Calculated properties

crystal  space group  case  experiment  theory  remark  result
triuranium silicide  I4/mcm  +3.6% biaxial strain in the (100) plane  unstrained U3Si (I4/mcm): volume = 19.77 Å³/atom (diffraction)  PET-MAD-S 1.6 (machine-learned potential)  -  average volume per atom 19.7 Å3/atom
Pt3Ni2CuAl6  Cmmm  -2.25% biaxial strain in the (001) plane  -  LDA (VWN)  -  mean density of states in a window of roughly ±0.4 eV centred on E_F 0.366 states/eV per atom
Cu2GaAlS4  I-4  +3% uniaxial strain along [110]  -  PBEsol  -  average volume per atom 18.4 Å3/atom
cubic perovskite AgNiF3  Pm-3m  -  -  PBEsol+U  -  largest single-site spin moment (m_max) 1.741 μ_B
CaPtO3  P6322  -  -  LDA  doubtful  m_h* (harmonic average over directions) 2.227 m_e
chalcopyrite MgSiAs2  I-42d  +1.5% shear strain between [100] and [001]  -  SCAN  -  median ħω of optical transitions 4.531 eV; strain energy E_s 0.785 meV atom⁻¹; σ_shear 0.720 GPa
silver bismuth disulfide  R3m  -  AgBiS2 (phase not stated): formation enthalpy = -118.6 kJ/mol, or -0.3073 eV/atom (298 K, EMF)  optPBE-vdW  -  E_form -0.24 eV atom⁻¹
CsSbSeTe  R3m  -  -  B3PW91  -  calculated band gap 1.61 eV
Ac2SiBr2  P-3m1  -  -  SevenNet-0+D3(BJ) (machine-learned potential)  without LO-TO splitting  highest phonon wavenumber at q = 0 (without LO–TO splitting) 240 cm-1
YCoF6  R-3  -  -  PBEsol  -  E_form -2.89 eV atom⁻¹
Mg6MnO8  Fm-3m  -0.5% uniaxial strain along [001]  -  vdW-DF-C09  -  largest single-site spin moment (m_max) 2.729 μ_B
CoCd2  Fddd  -  -  vdW-DF2  -  mean density of states in a window of roughly ±0.4 eV centred on E_F 0.608 states/eV per atom; spin polarization ratio near the Fermi energy -32.29 %; largest single-site spin moment (m_max) 1.111 μ_B